Calculated properties

Crystal, Space group, expt., Functional, Bulk modulus [GPa]
niobium nitride (NbN), Fm-3m, bulk modulus 319 GPa (on a polycrystal), MACE-MPA-0 (machine-learned potential), 335